First-principles data

TaNi2Al [Fm-3m], +1% biaxial strain in the (001) plane / r2SCAN+rVV10 / density of states within about 0.2 eV of the Fermi level: 0.547 states/eV per atom / mean Fermi velocity: 3.790 10⁵ m/s / energy relative to the unstrained cell: 1.356 meV/atom / mean in-plane stress, positive in tension: 1.792 GPa
intermetallic PtCuGa2 [I-4m2, No. 119] / DFT-r2SCAN / formation energy: -0.34 eV per atom
AlBP2 [P-4m2], -1% uniaxial strain along [110] / DFT-r2SCAN / mean transverse strain: 0.276 %
SrSF [C2/m] / DFT-HSE06 / calculated smallest direct gap: 3.883 eV
K2Al2Se3Te [C2] / AM05 (remark: doubtful: it includes the strain energy of another functional's geometry) / formation energy: -0.96 eV per atom
Pb4CdS3Se2 [I4mm, No. 107], ε_biax = +0.75% in the (110) plane / DFT-PBEsol / volume: 26.0 Å³ per atom
CsKLi2Sn2S4 [Cm, No. 8] / DFT-HSE06 / formation energy: -1.03 eV per atom
WTe3Se8 [R-3m, No. 166], P = 1 GPa / rVV10 (remark: doubtful) / density of states within about 0.4 eV of the Fermi level: 0.407 states/eV per atom
barium scandium copper telluride BaScCuTe3 [Cmcm, No. 63] / DFT-r2SCAN / hole mass (harmonic mean over directions): 0.311 m_e / shear modulus (Hill average): 23.64 GPa / Young's modulus (Hill average): 59.72 GPa / Poisson's ratio (Hill average): 0.263 / longitudinal speed of sound in a polycrystal: 3.540 km/s
Cd3PbS4 [Pm-3m] / BLYP / bulk modulus: 54 GPa
Zn2AlGaP2O2 [Pc, No. 7] / DFT-HSE06 (remark: doubtful: it includes the strain energy of another functional's geometry) / energy of mixing from ZnGaPO and ZnAlPO in the Pca21 structure: 0.406 meV/atom
Zr3Pt2LiZn3 [P-62m] / DFT-r2SCAN / volume: 17.2 Å³ per atom
intermetallic AgAl4 [I4/mmm, No. 139] / PET-OMat-S (machine-learned potential) / lowest optical phonon at the zone centre (negative if imaginary): 60.47 cm⁻¹
lanthanum tin selenide La4SnSe3 [I4/mmm, No. 139], +0.8% uniaxial strain parallel to [100] / optB88-vdW / density of states within about 0.2 eV of the Fermi level: 0.496 states/eV per atom
KSr2O6I [R-3] / DFT-PBEsol / electron effective mass: 0.60 electron masses
Ti2CSi [Imm2, No. 44] / DFT-r2SCAN (remark: doubtful: the cells may differ in a second way, such as a distortion that only some of them made, so their differences needn't come from the stated change) / electron-phonon coupling constant λ: 1.086 / electrons' mean free path at 300 K: 1.775 nm
intermetallic Ti2CoPb [F-43m, No. 216] / DFT-PBEsol / volume: 16.0 Å³ per atom
HfTiSe2Te2 [Pm, No. 6], ε_biax = +1% in the (100) plane / HSE06+D3(BJ) / calculated band gap: 0.00 eV
Rb2MoH4Br2 [I4/mmm, No. 139] / DFT-HSE06 / magnetic moment: 0.22 μB per atom
rhombohedral graphite (carbon), ε_biax = -2.4% in the (0001) plane / DFT (LDA) / volume: 8.2 Å³ per atom; vs observed: unstrained C (R-3m): volume = 8.74 Å³/atom (diffraction)
intermetallic YPt2Zn3 [Imm2, No. 44] / DFT-r2SCAN / volume: 16.7 Å³ per atom
Hg3S2Te [P63mc, No. 186] / PET-OMAD-S (machine-learned potential) / lowest optical phonon at the zone centre (negative if imaginary): 11.34 cm⁻¹
intermetallic TiCo2Al2 [I4/mmm, No. 139], P = 4 GPa / DFT-HSE06 (remark: doubtful: it relaxed to a cell whose proportions differ from the given one's by over 8%) / magnetic moment: 0.68 μB per atom
yttrium indium hydride YInH6 [R-3m, No. 166] / rSCAN / density of states within about 0.2 eV of the Fermi level: 0.113 states/eV per atom